DFT (PBE) predicts that NbSnSr2O6 in P4/mmm, #123 has a C33 of 242.5 GPa and a C44 of 61.56 GPa.
GFN1-xTB (tight binding) gives Ge7Si3 in R3m, #160 a C33 of 132.9 GPa and a C44 of 33.61 GPa.
DFT (PBEsol) predicts that wurtzite SiGe in P63mc, #186 has a C33 of 191.4 GPa, a C44 of 44.92 GPa, a ν_VRH of 0.215, an empirically estimated Vickers hardness of 8.613 GPa, a vL (polycrystal) of 6.312 km s⁻¹ and a vt (polycrystal) of 3.801 km s⁻¹.
DFT (PBEsol) predicts that cristobalite-type BPO4 in I-4, #82 has a C33 of 159.6 GPa, a C44 of 62.17 GPa, a ν_VRH of 0.111, a vL (polycrystal) of 7.047 km s⁻¹, a vt (polycrystal) of 4.663 km s⁻¹ and a θD from elastic constants of 690.4 K.
DFT (PBEsol) gives Sn in P63/mmc, #194 a C33 of 82.91 GPa, a C44 of 19.16 GPa, a ν_VRH of 0.275, an empirically estimated Vickers hardness of 3.383 GPa, a vL (polycrystal) of 3.572 km s⁻¹ and a vt (polycrystal) of 1.990 km s⁻¹. When Sn (I41/amd) is measured, the transverse speed of sound is 1.67 km/s (polycrystal, 295 K). When Sn (bct, I41/amd) is measured, the Vickers hardness is 5 kgf/mm², or 0.049 GPa (annealed). When Sn (beta (white tin), I41/amd) is measured, the Poisson's ratio is 0.33. When Sn (phase not stated) is measured, the longitudinal speed of sound is 3.32 km/s (plate (bulk) velocity).
DFT (PBEsol) gives CsRbCa2I6 in P4/mmm (on the lattice of CsRbPb2I6) a C33 of 25.59 GPa and a C44 of 4.71 GPa.
DFT (PBE) gives rutile-type WO2 a C33 of 505.6 GPa, a C44 of 151.7 GPa and a ν_VRH of 0.277.
DFT (PBEsol) gives InBP2 in P-4m2, #115 a C33 of 189.5 GPa, a C44 of 50.01 GPa, a ν_VRH of 0.296, an empirically estimated Vickers hardness of 7.136 GPa, a vL (polycrystal) of 6.065 km s⁻¹ and a vt (polycrystal) of 3.263 km s⁻¹.
PBE+D3(BJ) gives 1T-HfSe2 in P-3m1, #164 a C33 of 46.43 GPa, a C44 of 14.31 GPa and a ν_VRH of 0.204.
RPBE gives Cu2InGaO4 in P-3m1 a C33 of 333.7 GPa, a C44 of 17.65 GPa, a ν_VRH of 0.358, a vL (polycrystal) of 5.292 km s⁻¹, a vt (polycrystal) of 2.486 km s⁻¹ and a θD from elastic constants of 351.9 K.
rev-vdW-DF2 predicts that 2H-WTe2 in P63/mmc, #194 has a C33 of 46.87 GPa, a C44 of 21.15 GPa and a ν_VRH of 0.177.
DFT (PBE) predicts that NbTaLi2O6 in P4/m, #83 has a C33 of 466.1 GPa, a C44 of 67.10 GPa, a ν_VRH of 0.225, a vL (polycrystal) of 7.116 km s⁻¹, a vt (polycrystal) of 4.241 km s⁻¹ and a θD from elastic constants of 617.9 K.
DFT-LDA gives GeSSe in P3m1, #156 a C33 of 36.35 GPa and a C44 of 14.36 GPa.
DFT (PBE) gives WS3 in P6/mmm, #191 a C33 of 201.9 GPa and a C44 of 17.69 GPa.
DFT (PBE) predicts that trigonal Te in P3121 has a C33 of 57.95 GPa, a C44 of 29.85 GPa, a ν_VRH of 0.188, a vL (polycrystal) of 2.514 km s⁻¹, a vt (polycrystal) of 1.559 km s⁻¹ and a θD from elastic constants of 155.2 K. In experiments on Te (P3121), the C33 is 70 GPa (trigonal, single crystal), the C44 is 31 GPa, the Poisson's ratio is 0.33 (hexagonal), the longitudinal speed of sound is 2610 m/s (hexagonal, 293 K), the transverse speed of sound is 1.41 km/s (polycrystal, 98% dense, ultrasonic pulse-echo) and the Debye temperature is 152 K (calorimetric, handbook value).
DFT (PBE) gives Sr4Sb2O in I4/mmm, #139 (at the lattice parameters of Sr4As2O) a C33 of 119.8 GPa, a C44 of 21.26 GPa, a ν_VRH of 0.286, a vL (polycrystal) of 4.523 km s⁻¹, a vt (polycrystal) of 2.475 km s⁻¹ and a θD from elastic constants of 270.5 K.
DFT (PBEsol) gives KAsO2 in R-3m, #166 a C33 of 164.5 GPa, a C44 of 46.52 GPa, a ν_VRH of 0.276, a vL (polycrystal) of 6.145 km s⁻¹, a vt (polycrystal) of 3.418 km s⁻¹ and a θD from elastic constants of 469.4 K.
DFT-LDA gives SbI3 in P-31m, #162 a C33 of 19.78 GPa, a C44 of 4.39 GPa and a ν_VRH of 0.280.
DFT (PBE) gives Zn2SSe in P3m1, #156 a C33 of 122.5 GPa, a C44 of 24.42 GPa, a ν_VRH of 0.299, a vL (polycrystal) of 4.711 km s⁻¹, a vt (polycrystal) of 2.521 km s⁻¹ and a θD from elastic constants of 299.1 K.
DFT (PBE) gives LuTlTe2 in R-3m, #166 a C33 of 52.98 GPa, a C44 of 23.64 GPa, a ν_VRH of 0.245, a vL (polycrystal) of 2.740 km s⁻¹, a vt (polycrystal) of 1.592 km s⁻¹ and a θD from elastic constants of 162.0 K.
DFT (PBEsol) gives wurtzite ZnO in P63mc, #186 a C33 of 215.8 GPa, a C44 of 35.86 GPa, a ν_VRH of 0.374, a vL (polycrystal) of 5.889 km s⁻¹, a vt (polycrystal) of 2.645 km s⁻¹ and a θD from elastic constants of 390.2 K. Experimentally, it has a C33 of 210.6 GPa (single crystal), a C44 of 42.5 GPa (hexagonal, single crystal, 293 K), a Poisson's ratio of 0.351 (ceramic, 298 K, 0.5% porosity), a longitudinal speed of sound of 6.4 km/s (300 K), a transverse speed of sound of 2.945 km/s (single crystal, thickness shear mode) and a Debye temperature of 414 K (calorimetric, T→0 limit from published cryogenic heat capacities).
DFT (PBEsol) gives Nb2ZrBa3O9 in P-3m1, #164 a C33 of 282.5 GPa and a C44 of 108.8 GPa.
DFT-LDA predicts that w-BN in P63mc has a C33 of 1092 GPa, a C44 of 343.7 GPa, a ν_VRH of 0.125, an empirically estimated Vickers hardness of 60.79 GPa, a vL (polycrystal) of 16.23 km s⁻¹ and a vt (polycrystal) of 10.63 km s⁻¹. Measurements on BN (P63mc) find a Knoop hardness of 3400 kgf/mm² (wurtzite), a longitudinal speed of sound of 16000 m/s, or 16 km/s (wurtzite, orientational average, inelastic X-ray scattering) and a transverse speed of sound of 11450 m/s, or 11.45 km/s (wurtzite, orientational average, inelastic X-ray scattering). Measurements on BN (cubic, F-43m) find a Poisson's ratio of 0.121 (298 K, isotropic aggregate average from single-crystal elastic constants).
DFT (PBE) predicts that Mg2STe in R3m, #160 has a C33 of 75.23 GPa, a C44 of 12.77 GPa, a ν_VRH of 0.334, a vL (polycrystal) of 4.524 km s⁻¹, a vt (polycrystal) of 2.258 km s⁻¹ and a θD from elastic constants of 247.4 K.